DFT results

Crystal & Symmetry & System & experimental value & Method & Remark & Result \\
\hline
SnAuNi$_{2}$ & Fm$\bar{3}$m & - & - & PET-OMat-S (machine-learned potential) & - & average volume per atom 14.8 Å3/atom \\
aluminum nitride & F$\bar{4}$3m & - & band gap = 5.4 eV (zincblende, 0 K) & r2SCAN+rVV10 & - & computed E$_{gap}$ 3.90 eV \\
Fe2RhCo & Fm-3m & (110) surface, 4.1 Å film & - & DFT-PBEsol & - & mean density of states in a window of roughly ±0.2 eV centred on E$_{F}$ 0.743 states/eV per atom; spin polarisation in the vicinity of the Fermi level -49.51 %; largest local spin magnetic moment μ$_{spin}$ 2.972 μB \\
PtMn & P4/mmm & - & volume = 14.66 Å³/atom (diffraction) & DFT-r2SCAN & not the ground state & average volume per atom 15.0 Å3/atom \\
(001)-oriented β-AlGaO$_{3}$ surface & - & 16.5 Å thin film & - & PBE+D3 & - & ionization potential (IP) 6.82 eV \\
In$_{6}$TeS$_{2}$Se$_{3}$ & - & free-standing 2D crystal & - & revPBE & doubtful: it includes the strain energy of another functional's geometry & ΔE$_{mix}$ vs. isostructural 2D In$_{2}$TeSe and 2D In$_{2}$SSe -8.333 meV/atom \\
HfSn3Se3S5 & - & sheet & - & DFT-PBEsol & doubtful: the cell and its end members may not have kept one structure & ΔE$_{mix}$ vs. isostructural 2D HfSn$_{3}$Se$_{8}$ and 2D HfSn$_{3}$S$_{8}$ 8.055 meV/atom \\
Na2BaMgN2O8 & P-3 & - & - & r2SCAN+rVV10 & doubtful: it includes the strain energy of another functional's geometry & enthalpy of formation -1.46 eV per atom \\